Simulation summary

Compound  Symmetry  System  Functional  Result  experimental value
TaLiTeO6  R3  -  DFT-PBEsol  formation energy per atom -1.96 eV per atom  -
Dion–Jacobson Nb3Sr2RbO10  -  -  hybrid DFT (HSE06)  computed minimum direct band gap 3.35 eV  -
Ga2Nb3  P4/mbm  -  DFT (r2SCAN)  r²SCAN adsorption energy of F -2.676 eV  -
NbO5As  P4/n  -  r2SCANh  formation energy per atom -2.13 eV per atom  -
IrSr3  Pnma  -  vdW-DF-cx  magnetization M 0.00 μ_B/atom  -
CsCuMnF6  C2/c  -  DFT (r2SCAN)  computed minimum direct band gap 1.12 eV  -
Zr4NbN4  I4/m  -  DFT (r2SCAN)  formation energy per atom -1.68 eV per atom  -
Rb4BiInI10O30  C2  -  r2SCANh  computed minimum direct band gap 4.40 eV; computed energy gap including spin-orbit interaction 4.09 eV; ρ 5.11 g/cm³; energy relative to the most stable decomposition products 17 meV/atom  -
CrV6Si  Pm-3  -  DFT (r2SCAN)  atomic volume 12.9 A^3/atom  -
wolframite-type ScNbO4  P2/c  -  DFT (r2SCAN)  ρ 4.80 g/cm³; energy relative to the most stable decomposition products -54 meV/atom; energy of cohesion 6.98 eV per atom  -
InScTe3  Cmc21  manganese dopant on an indium site  the study of a defect in HSE06 (with r2SCAN+rVV10's lattice and size correction)  defect acceptor charge transition level (CTL) relative to E_V from the HSE06 hybrid functional 0.02 eV; deepest defect level from the nearest band edge (HSE06) 0.02 eV  -
Ga3Ca3N5  P-1  -  r2SCAN+rVV10  incompressibility 113 GPa  -
AlFe3Mn4  Cm  -  DFT (r2SCAN)  formation energy per atom -0.02 eV per atom  -
MnLiSi2O6  C2/c  -  r2SCAN+U  formation energy per atom -2.74 eV per atom  -
ZrHfSeS5  Pm  -  hybrid DFT (HSE06)  computed bandgap 1.64 eV  -
ordered Zr0.2Ti0.8Be (100) surface  P4/mmm  -  r2SCAN+rVV10  surface energy γ 2.82 J m⁻²  -
MgSr3Se4  P4/mmm  -  r2SCAN+rVV10  computed bandgap 2.44 eV  -
Pb2Mg2As3P (100) surface  C2  -  r2SCAN+rVV10  surface energy γ 0.63 J m⁻²  -
Sn3GeO5  P21  -  HSEsol  formation energy per atom -1.40 eV per atom  -
Sn4In7Cd4CoAs16 (105) surface  I-4  -  r2SCAN+rVV10  surface energy γ 0.79 J m⁻²  -
ScCuBaS3  Cmcm  -  the study of doping limits (r2SCAN+rVV10, against HSE06's band edges)  n-type Fermi-level pinning position below the conduction band edge 0.193 eV; lowest Fermi level attainable by p-type doping, referenced to the VBM -0.62 eV  -
CuCdAlS3  Cm  Mn on Al's site  the study of a defect (r2SCAN, along one configuration coordinate)  defect luminescence FWHM at 300 K 0.16 eV  -
PtPd2Sc8  C2/m  -  DFT (r2SCAN)  atomic volume 21.0 A^3/atom  -
ZnSr2P2  Cmc21  ISPIN = 1  HSEsol  atomic volume 24.6 A^3/atom  -
AlTi2N MAX phase  -  -  hybrid DFT (HSE06)  computed bandgap 0.00 eV  band gap = 0 eV (MAX phase, a metal, no gap)
CdBa2As2  Ibam  -  hybrid DFT (HSE06)  computed bandgap 1.26 eV  -
cadmium thioindate  Fd-3m  -  hybrid DFT (HSE06)  computed bandgap 2.22 eV  band gap = 2.2 eV (single crystal, 0 K, electrical measurements)
MgLiF3  R3c  -  DFT (r2SCAN)  magnetization M 0.00 μ_B/atom  -
NiBa3O4  R-3c  -  hybrid DFT (HSE06)  formation energy per atom -2.28 eV per atom  -
SnHgCu2Te2S2  Fmm2  -  r2SCAN+rVV10  incompressibility 60 GPa  -
TiZr2N  R-3m  -  DFT (r2SCAN)  ρ 5.96 g/cm³; energy relative to the most stable decomposition products 159 meV/atom; energy of cohesion 6.13 eV per atom; density of states at the Fermi level 0.58 per eV per atom  -
orthorhombic dichromium boride (013) surface  -  -  the study of adsorption in HSE06+D4 (starting from r2SCAN's structures)  hydrogen adsorption energy E_ads at the HSE06-D4 level -0.85 eV; nitrogen adsorption energy E_ads at the HSE06-D4 level -0.90 eV; E_ads(H) − E_ads(N) (HSE06+D4) 0.05 eV  -